{"compound": "Bi2VAsO8", "space_group": "I-4", "method": "PBEsol", "computed smallest direct gap [eV]": 2.288}
{"compound": "In3AlN4", "space_group": "P3m1", "method": "GFN1-xTB (tight binding)", "cell volume per atom [Å^3/atom]": 16.1}
{"compound": "TaBiSb2O10", "space_group": "Pm", "method": "MACE-MPA-0 (machine-learned potential)", "cell volume per atom [Å^3/atom]": 15.1}
{"compound": "In2Ga3YN6", "space_group": "P3m1", "method": "PET-OMAD-S (machine-learned potential)", "formation energy from the elements [eV per atom]": -0.46}
{"compound": "LiNbO3-type MgTiO3", "space_group": "R3c", "method": "SevenNet-0 (machine-learned potential)", "C44 [GPa]": 54.47, "Poisson's ratio from the Hill-averaged bulk and shear moduli": 0.314, "v_L (polycrystal) [km/s]": 7.918, "speed of sound (shear waves, polycrystal) [km/s]": 4.125, "θ_D from elastic constants [K]": 626.5, "lab value": "MgTiO3 (R-3): Debye temperature = 687 K (from elastic constants, from the density and sound velocities measured by Liebermann); MgTiO3 (ilmenite structure, R-3): longitudinal speed of sound = 8.38 km/s (polycrystal), transverse speed of sound = 4.49 km/s (polycrystal)"}
{"compound": "PbReO3", "space_group": "P6_3mc", "method": "vdW-DF-C09", "density of states N(E) averaged over approximately E_F ± 0.2 eV [states/eV per atom]": 0.439}
{"compound": "In2Ga2SSe3", "space_group": "P3m1", "system": "+2% biaxial strain in the (0001) plane", "method": "PET-MAD-S 1.6+D3(BJ) (machine-learned potential)", "cell volume per atom [Å^3/atom]": 26.7}
{"compound": "Sn2SbPCl2", "system": "two-dimensional (2D) nanosheet", "method": "PBEsol", "formation energy from the elements [eV per atom]": -0.31}
{"compound": "Sn2Ge2P2IBr", "system": "two-dimensional (2D) nanosheet, -0.75% in-plane biaxial strain", "method": "PBE", "harmonic mean of the directional hole effective masses [m_0]": 0.430}
{"compound": "TaMoN2", "space_group": "R-3m", "method": "PET-OMat-S (machine-learned potential)", "remark": "doubtful: it relaxed to a cell whose proportions differ from the given one's by over 8%; without LO-TO splitting", "highest optical phonon frequency at Γ [cm^-1]": 534}
{"compound": "Hf2Ti2S4TeSe3", "system": "sheet, +1.5% uniaxial strain along a shortest lattice vector", "method": "r2SCAN", "lateral strain ε_lat (in-plane) [%]": -0.330}
{"compound": "NaCl-type CuO", "system": "under 12 GPa", "method": "PBE", "cell volume per atom [Å^3/atom]": 9.0, "lab value": "CuO (C2/c) at ambient pressure: volume = 10.13 Å³/atom (diffraction)"}
{"compound": "RhCo2CuAl2", "space_group": "P-4m2", "method": "PBE", "density of states N(E) averaged over approximately E_F ± 0.4 eV [states/eV per atom]": 0.983, "spin polarization near E_F [%]": -57.23, "maximum spin magnetic moment on a single atom [Bohr magnetons]": 1.650}
{"compound": "KFe2S6", "space_group": "Fd-3m", "system": "at 4 GPa", "method": "PBE", "remark": "not the ground state", "net magnetization [μB per atom]": 0.35}
{"compound": "Y3In2Al2GaN8", "space_group": "Cm", "system": "uniaxially strained by -2.4% along [100]", "method": "PBEsol", "remark": "doubtful", "conduction-band effective mass [m_0]": 0.45}
{"compound": "ScInN2", "space_group": "C2/m", "system": "+4.5% biaxial strain in the (001) plane, other dimensions held", "method": "PBEsol", "computed VBM–CBM gap [eV]": 0.68}
{"compound": "BiSb3S6", "space_group": "R3m", "method": "r2SCAN+D3(BJ)", "remark": "doubtful: it includes the strain energy of another functional's geometry", "formation energy from the elements [eV per atom]": -0.34}
{"compound": "AsTeCl", "system": "two-dimensional (2D) nanosheet", "method": "PBEsol", "E_vac − E_CBM [eV]": 4.19}
{"compound": "L11 NiCu", "system": "uniaxially strained by -0.8% along [1-100]", "method": "rev-vdW-DF2", "mean magnitude of the group velocity on the Fermi surface [10⁵ m/s]": 3.732}
{"compound": "AuPb2Si2", "space_group": "Aea2", "method": "PBE", "remark": "doubtful", "density of states N(E) averaged over approximately E_F ± 0.2 eV [states/eV per atom]": 0.423}
{"compound": "rock-salt LaSe", "space_group": "Fm-3m", "method": "r2SCAN", "bulk modulus B [GPa]": 74, "lab value": "bulk modulus = 74 GPa (powder, synchrotron X-ray diffraction in a diamond anvil cell)"}
{"compound": "TiSn3O8", "space_group": "Immm", "system": "-4.5% uniaxial strain along [100], other dimensions held", "method": "PET-MAD-S 1.6 (machine-learned potential)", "remark": "without LO-TO splitting", "highest optical phonon frequency at Γ [cm^-1]": 825}
{"compound": "Co2GeSi", "space_group": "Pmn2_1", "method": "PW91", "remark": "doubtful", "cell volume per atom [Å^3/atom]": 12.6}
{"compound": "CaTiO3", "space_group": "P4mm", "method": "HSE06+D3(BJ)", "computed VBM–CBM gap [eV]": 3.76, "lab value": "CaTiO3 (Pnma): band gap = 3.4 eV (single crystal)"}